VReTe4 (P-6m2, hexagonal), external pressure of 0.5 GPa / r2SCAN meta-GGA / computed band gap: 0.00 eV
ordered HgS0.5Se0.5 (R-3m, rhombohedral) / DFT (PBEsol) / density of states within about 0.2 eV of the Fermi level: 0.511 states/eV per atom / mean Fermi velocity: 5.136 10⁵ m/s
magnesium chromate(VI) (MgCrO4) (Cmcm, orthorhombic) / PET-OMat-S (machine-learned potential) / volume: 12.7 Å³ per atom; vs experiment: volume 11.78 Å³/atom (diffraction)
niobium(IV) selenide (NbSe2), 2D sheet / GFN1-xTB (tight binding) (remark: without LO-TO splitting) / highest zone-center phonon: 266 cm⁻¹
ScPb2NbO6 (P4/mmm) / HSE06 hybrid DFT / computed band gap: 2.36 eV; vs experiment: ScPb2NbO6 (alloy, Pm-3m): band gap 3.2 eV (optical absorption edge)
alpha-stannous sulfide / r2SCAN+rVV10 / bulk modulus: 32 GPa; vs experiment: bulk modulus 36.6 GPa (synchrotron powder XRD under pressure)
Al3Ga4As7 (R3m, rhombohedral) / GFN1-xTB (tight binding) / bulk modulus: 60 GPa
CdBi5 (P-62m, hexagonal), external pressure of 6 GPa / optB88-vdW / volume: 29.1 Å³ per atom
CuMnS2 (R-3m, rhombohedral), at the lattice parameters of CuMnSe2 / DFT-LDA / density of states within about 0.2 eV of the Fermi level: 0.336 states/eV per atom / mean Fermi velocity: 5.307 10⁵ m/s / spin polarisation near the Fermi level: 98.27 % / largest spin moment on one atom: 3.910 μB
TiNbSi2 (Immm, orthorhombic), +1% biaxial strain parallel to (001), zero out-of-plane strain / DFT (PBE) / density of states within about 0.2 eV of the Fermi level: 0.484 states/eV per atom / mean Fermi velocity: 5.319 10⁵ m/s / energy relative to the unstrained cell: 2.866 meV/atom / mean in-plane stress, positive in tension: 2.901 GPa
CuInF4 (Cmmm), +3.6% shear strain between [010] and [100] / DFT (PBE) / magnetic moment: 0.03 μB per atom
ordered Ge0.375Si0.625 (C2/c, monoclinic) / PBE0 / computed band gap: 1.79 eV
ordered InP0.75As0.25 (Pm, monoclinic) / HSE06@PBE / computed band gap: 1.04 eV
HfSSe, sheet / DFT (PBE) / hole mass (harmonic mean over directions): 0.197 m_e
SnSb2Te4 (R-3m, rhombohedral) / SCAN (remark: doubtful: the gap is so narrow that the bands may be crossed or inverted) / computed smallest direct gap: 0.092 eV
Sn2WCrS8, 2D sheet, biaxial in-plane strain ε = +4.5% / DFT (PBEsol) / magnetic moment: 0.09 μB per atom
InAlPBi (R3m, rhombohedral) / DFT (PBEsol) / density of states within about 0.2 eV of the Fermi level: 0.232 states/eV per atom / mean Fermi velocity: 4.215 10⁵ m/s
Li2TaAsO6 (R3, rhombohedral) / TPSS / electron effective mass: 0.71 electron masses
CuAl3 (Cmmm, orthorhombic) / PET-OMat-S (machine-learned potential) / volume: 15.0 Å³ per atom
ScTi3N4 (Pm-3m, cubic), at the lattice parameters of ScAl3N4 / DFT (PBEsol) / bulk modulus: 347 GPa
HfSi3O8 (P2, monoclinic), (001) plane strained biaxially by -1.5% / DFT (PBE) / lattice constant a: 4.335 Å / lattice constant b: 5.070 Å / lattice constant c: 4.790 Å / density: 6.181 g/cm³ / mean distance to the nearest neighbour: 1.782 Å / shortest distance from O to its first shell of neighbours: 1.712 Å
rock-salt lead monoselenide (Fm-3m, cubic) / rev-vdW-DF2 / computed band gap: 0.35 eV; vs experiment: band gap 0.26 eV (rocksalt, direct)
ordered Zn0.25Cd0.75O (Pm-3m, cubic) / revPBE / volume: 13.2 Å³ per atom
Ge2Si5C5 (Cm), at 4 GPa / MS2 (remark: doubtful: the cells may differ in a second way, such as a distortion that only some of them made, so their differences needn't come from the stated change) / density of states within about 0.4 eV of the Fermi level: 0.242 states/eV per atom
LaHg2 (P6/mmm, hexagonal), (0001) plane strained biaxially by -1% / DFT (PBEsol) / density of states within about 0.2 eV of the Fermi level: 0.724 states/eV per atom / mean Fermi velocity: 5.480 10⁵ m/s / energy relative to the unstrained cell: 1.484 meV/atom / mean in-plane stress, positive in tension: -1.198 GPa
germanium(II) selenide (GeSe), 2D sheet, biaxial in-plane strain ε = -3% / DFT (PBEsol) / computed smallest direct gap: 0.750 eV
TaNbO5 (Pm, monoclinic) / GW (G0W0 from PBE) / computed smallest direct gap: 4.176 eV
WHfS3Se (P3m1, trigonal) / r2SCAN+rVV10 (remark: doubtful) / density of states within about 0.2 eV of the Fermi level: 0.169 states/eV per atom
TaVN2 (P-6m2), at 12 GPa / SCAN / density of states within about 0.2 eV of the Fermi level: 0.063 states/eV per atom
Mg3Y2As4 (P-43m), +1.5% biaxial strain in the (001) plane, other dimensions held / HSE06@PBE / computed smallest direct gap: 2.367 eV
palladium monogermanide (PdGe) (P63/mmc, hexagonal), initialized in the wurtzite phase / DFT (PBE) / formation energy: -0.12 eV per atom
ScB7N8 (Cm, monoclinic) / PET-MAD-S 1.6+D3(BJ) (machine-learned potential) / bulk modulus: 150 GPa